At the EAM (force field) level, Ni<sub>2</sub>Cu<sub>3</sub> intermetallic (Immm, no. 71) shows a shear modulus (Hill average) of 61.03 GPa and a Young's modulus (Hill average) of 161.7 GPa.

At the revPBE level, CuAu-ordered Ga<sub>2</sub>AsP shows a theoretical band gap of 0.69 eV. When Ga2AsP (alloy, F-43m) is measured, the band gap is 2.0 eV (300 K).